Simulation summary

Within HSE06@PBE, monoclinic Li2SeO3 (Cc, no. 9) is found to have a calculated band gap E_g of 5.01 eV. Within r2SCAN meta-GGA, cubic Al (Fm-3m, no. 225) is found to have a V/N of 15.8 Å3/atom. In the lab, it shows a volume of 16.41 Å³/atom (diffraction). Within LAK, rhombohedral InLiO2 (R-3m, no. 166) (uniaxially strained by +0.75% along [0001]) is found to have a V/N of 11.2 Å3/atom. trigonal SnC (P3m1, no. 156) was studied in rev-vdW-DF2, where its crystallographic density D_x equals 6.492 g cm⁻³, its average nearest-neighbor distance ⟨d_NN⟩ equals 2.067 Å, its unit-cell parameter a equals 3.143 Å, its length of lattice vector c equals 11.73 Å and its average distance from the Sn site to its first coordination shell equals 2.158 Å. tetragonal LiPSe2 (P4/mmm, no. 123) was studied in DFT (PBE), where its formation energy per atom equals -0.33 eV atom⁻¹. hexagonal MoW2VSe8 (P-6m2, no. 187) was studied in DFT-LDA, where its magnetization M equals 0.04 Bohr magnetons per atom. Within PET-OMat-S (machine-learned potential), monoclinic PdNiSi2 (P2_1, no. 4) is found to have a V/N of 13.0 Å3/atom. Within DFT (PBEsol), tetragonal AuPr2O4 (I4/mmm, no. 139) is found to have a formation energy per atom of -2.47 eV atom⁻¹. orthorhombic MnBaCsO3 (Cmce, no. 64) was studied in PBE+U, where its magnetization M equals 0.67 Bohr magnetons per atom. Within GW (G0W0 from PBEsol), monoclinic ordered Hf0.5Zr0.5O2 (Pc, no. 7) is found to have a calculated band gap E_g of 5.68 eV. monoclinic Fe2CoMn (C2/m, no. 12) was studied in DFT (PBEsol) (remark: doubtful), where its mean density of states in a window of roughly ±0.2 eV centred on E_F equals 1.575 states/eV per atom, its mean Fermi speed equals 2.478 10⁵ m/s, its degree of spin polarisation around E_F equals 1.52 % and its largest on-site spin moment equals 1.248 Bohr magnetons. monoclinic ordered Si0.5Ge0.375Sn0.125 (Pm, no. 6) was studied in DFT (PBEsol), where its V/N equals 22.5 Å3/atom. eta2-AlCu (C2/m) (+1.2% biaxial strain in the (100) plane) was studied in PET-MAD-S 1.6 (machine-learned potential), where its strain energy per atom equals 2.833 meV/atom and its direction-averaged in-plane stress σ_ip (positive for tension) equals 2.769 GPa. Within DFT (PBEsol), cubic Ir2Sr (Fd-3m, no. 227) ((001) in-plane biaxial strain of +1%) is found to have a V/N of 18.8 Å3/atom. orthorhombic Ni9Fe2Mn (Cmmm, no. 65) ((100) in-plane biaxial strain of +1.5%) was studied in DFT (PBEsol), where its unit-cell parameter a equals 4.897 Å, its lattice parameter b equals 15.06 Å, its length of lattice vector c equals 3.550 Å, its crystallographic density D_x equals 8.817 g cm⁻³, its average nearest-neighbor distance ⟨d_NN⟩ equals 2.442 Å and its smallest first-neighbour distance of nickel equals 2.428 Å. monoclinic ordered ScIn0.5Ga0.5O3 (Cm, no. 8) was studied in HSE06 hybrid DFT, where its calculated smallest valence-to-conduction band gap at the same k-point equals 4.513 eV. Within DFT (PBEsol), cubic MgAg2Sc (Fm-3m, no. 225) (under biaxial strain of -3.6% in the (110) plane, other dimensions fixed) is found to have a mean density of states in a window of roughly ±0.2 eV centred on E_F of 0.615 states/eV per atom, a mean Fermi speed of 5.367 10⁵ m/s, a strain energy per atom of 33.76 meV/atom and a direction-averaged in-plane stress σ_ip (positive for tension) of -8.866 GPa. orthorhombic Lu2EuSe4 (Pnma, no. 62) was studied in PBE+U, where its magnetization M equals 1.00 Bohr magnetons per atom. Within r2SCAN meta-GGA, monoclinic NbGaO4 (P2_1/c, no. 14) (remark: doubtful) is found to have a CBM effective mass of 1.04 m_e. orthorhombic ordered GaP0.5As0.25Sb0.25 (Amm2, no. 38) was studied in PET-OMat-S (machine-learned potential), where its formation energy per atom equals -0.28 eV atom⁻¹. Within PET-OMAD-S (machine-learned potential), hexagonal BiCd2 (P6/mmm, no. 191) (at the lattice parameters of In2Bi) (remark: without LO-TO splitting) is found to have an ω_max(Γ) of 78 cm-1. Within DFT (PBEsol), orthorhombic WNb2Zr3N6 (Cmmm, no. 65) is found to have a mean density of states in a window of roughly ±0.4 eV centred on E_F of 0.452 states/eV per atom. A free-standing 2D crystal of ordered Hg0.5Zn0.5Cl2 (uniaxial strain ε_yy = +0.75%, y in-plane and ⊥ shortest lattice vector) was studied in DFT (PBE), where its conduction band minimum below the vacuum level equals 4.99 eV. Within PBE+D3(BJ), orthorhombic SiSe2 (Ibam, no. 72) ((100) in-plane biaxial strain of +1.5%) (remark: without LO-TO splitting) is found to have an ω_max(Γ) of 487 cm-1. Experiment gives unstrained SiSe2 (bulk chain structure of edge-sharing tetrahedra, Ibam) a highest zone-centre phonon of 515 cm⁻¹ (Raman). hexagonal ordered HgS0.5Se0.5 (P6_3mc, no. 186) was studied in DFT (PBE), where its unit-cell parameter a equals 4.337 Å, its length of lattice vector c equals 14.20 Å, its crystallographic density D_x equals 7.355 g cm⁻³ and its average nearest-neighbor distance ⟨d_NN⟩ equals 2.630 Å. Within DFT (PBE), monoclinic ordered Mg0.5Zn0.5WO4 (P2, no. 3) ((001) in-plane biaxial strain of -2%) is found to have a CBM effective mass of 2.16 m_e. D022 Al3V (I4/mmm, no. 139) ((001) in-plane biaxial strain of +3.6%) was studied in DFT (PBEsol), where its lowest optical phonon frequency at Γ (imaginary shown as negative) equals 207.6 cm-1. Within DFT (PBEsol), tetragonal TaInO4 (P-4m2, no. 115) (P = 2 GPa) is found to have a V/N of 11.0 Å3/atom. When TaInO4 (P2/c) at ambient pressure is measured, the volume is 11.98 Å³/atom (diffraction). orthorhombic Sn8AuCo (C222, no. 21) (uniaxially strained by -1% along [100]) was studied in DFT (PBE), where its mean density of states in a window of roughly ±0.2 eV centred on E_F equals 0.434 states/eV per atom, its strain energy per atom equals 0.679 meV/atom and its axial stress under uniaxial loading (tensile positive) equals -0.841 GPa. rhombohedral HfTiCSi (R3m, no. 160) (P = 6 GPa) was studied in PW91, where its mean density of states in a window of roughly ±0.2 eV centred on E_F equals 0.380 states/eV per atom and its mean Fermi speed equals 4.992 10⁵ m/s. tetragonal SnGaAg (I4mm, no. 107) was studied in DFT (PBEsol), where its unit-cell parameter a equals 3.133 Å, its length of lattice vector c equals 12.21 Å, its crystallographic density D_x equals 8.216 g cm⁻³, its average nearest-neighbor distance ⟨d_NN⟩ equals 2.885 Å, its smallest first-neighbour distance of gallium equals 2.793 Å and its longest Ga bond length in the first coordination shell equals 3.176 Å. Within DFT (PBE), Mg2TiO4 (Fd-3m) (on the lattice of Mg2SiO4) is found to have an average nearest-neighbor distance ⟨d_NN⟩ of 1.866 Å and an average Ti-site bond length (4 nearest neighbors) of 1.809 Å.